WC gives MgCdZn2O4 in Pm a cell volume per atom of 12.9 Å^3/atom.
DFT-LDA predicts that BaCO3 (barium carbonate) in C2/m has a cell volume per atom of 14.8 Å^3/atom. In the lab, BaCO3 (Pnma) shows a volume of 15.22 Å³/atom (diffraction).
r²SCAN predicts that Sr2ZrTiO6 in I4/m has a cell volume per atom of 12.9 Å^3/atom.
optB88-vdW predicts that MoReSe4 in P-6m2 (at 1 GPa) has a cell volume per atom of 21.0 Å^3/atom.
r²SCAN predicts that IrMn in Cmmm (remark: not the ground state) has a cell volume per atom of 14.4 Å^3/atom. Experimentally, IrMn (P4/mmm) has a volume of 13.53 Å³/atom (diffraction).
PET-OMat-S+D3(BJ) (machine-learned potential) predicts that WMoS3Se in P3m1 ((0001) biaxial strain, ε = -0.8%) has a cell volume per atom of 17.9 Å^3/atom.
PET-MAD-S 1.6 (machine-learned potential) gives GaAlN2 in P3m1 (17% unlike-species pairs, P3m1 ordering) a cell volume per atom of 10.9 Å^3/atom.
SevenNet-l3i5 (machine-learned potential) predicts that epsilon-FeSi-type nickel monosilicide has a cell volume per atom of 11.5 Å^3/atom. Measurements on NiSi (Pnma) find a volume of 12.15 Å³/atom (diffraction).
SevenNet-l3i5 (machine-learned potential) predicts that BaPbTi2O6 in Amm2 (remark: doubtful: it relaxed to a cell whose proportions differ from the given one's by over 8%) has a cell volume per atom of 14.1 Å^3/atom.
GGA-PBE gives rocksalt yttrium monosulphide in Fm-3m (0.5 GPa) a cell volume per atom of 21.0 Å^3/atom. In the lab, YS (Fm-3m) at ambient pressure shows a volume of 20.65 Å³/atom (diffraction).
GGA-PBE gives Hf3ZrO8 in P-42m ((001) biaxial strain, ε = -1.5%) a cell volume per atom of 11.2 Å^3/atom.
BLYP gives TiAl3 in Imm2 a cell volume per atom of 17.0 Å^3/atom.
SevenNet-l3i5+D3(BJ) (machine-learned potential) gives AlBN2 in P-6m2 a cell volume per atom of 11.9 Å^3/atom.
PET-OMat-S (machine-learned potential) gives PdNiGeSi in Pmm2 (3 GPa) a cell volume per atom of 13.6 Å^3/atom.
GGA-PBE predicts that ScInSn2Al2O8 in Pm (3 GPa) has a cell volume per atom of 12.5 Å^3/atom.
GGA-PBE predicts that Ga5InN6 in P3m1 has a cell volume per atom of 12.4 Å^3/atom.
PET-OMAD-S (machine-learned potential) predicts that TiNbCSi in R3m has a cell volume per atom of 13.3 Å^3/atom.
GGA-PBE predicts that δ-titanium(III) nitride ((110) biaxial strain, ε = -1%) has a cell volume per atom of 9.5 Å^3/atom. Experiment gives unstrained TiN (Fm-3m) a volume of 9.51 Å³/atom (diffraction).
r²SCAN predicts that LiReO4 (lithium rhenate(VII)) in Fd-3m has a cell volume per atom of 13.6 Å^3/atom. In the lab, LiReO4 (P-1) shows a volume of 14.47 Å³/atom (diffraction).
r²SCAN gives HfSn3O8 in P-4m2 a cell volume per atom of 11.2 Å^3/atom.
GGA-PBEsol predicts that L10 NiFe ((001) biaxial strain, ε = -0.75%) has a cell volume per atom of 10.8 Å^3/atom. As measured, unstrained NiFe (P4/mmm) has a volume of 11.49 Å³/atom (diffraction).
rev-vdW-DF2 predicts that NbMoS4 in P-6m2 (-0.75% uniaxial strain along [11-20]) has a cell volume per atom of 18.7 Å^3/atom.
rigid-ion Morse (force field) predicts that ZrSi3O8 in P-4m2 has a cell volume per atom of 20.4 Å^3/atom.
GFN1-xTB (tight binding) gives GeSi9 in I-4 ((001) biaxial strain, ε = -1.6%) a cell volume per atom of 21.9 Å^3/atom.
GGA-PBE gives L12 Ni3Fe ((001) biaxial strain, ε = +2.4%) a cell volume per atom of 11.4 Å^3/atom. Measurements on unstrained Ni3Fe (Pm-3m) find a volume of 11.14 Å³/atom (diffraction).
r²SCAN predicts that Pt3PdGe2Si2 in Pm (uniaxial strain ε = +1.6% along [001]) has a cell volume per atom of 15.8 Å^3/atom.
PBE+D3(BJ) gives 1T-TiTe2 in P-3m1 a cell volume per atom of 25.1 Å^3/atom. Experimentally, it has a volume of 26.76 Å³/atom (diffraction).
GFN1-xTB (tight binding) predicts that SnSi3C4 in P-43m (-2.4% uniaxial strain along [111]) has a cell volume per atom of 11.5 Å^3/atom.
GGA-PBE gives body-centered cubic columbium a cell volume per atom of 18.0 Å^3/atom. Measurements on Nb (Im-3m) find a volume of 18.56 Å³/atom (diffraction).
GGA-PBEsol gives SnGe2O6 in C2/c ((001) biaxial strain, ε = +0.5%) a cell volume per atom of 13.5 Å^3/atom.
GGA-PBE gives antiperovskite Fe3GaC (magnetic ordering: ferromagnetic) a cell volume per atom of 10.7 Å^3/atom.
MEAM (force field) gives FeCo2 in C2/m (uniaxial strain ε = -0.75% along [001]) a cell volume per atom of 11.3 Å^3/atom.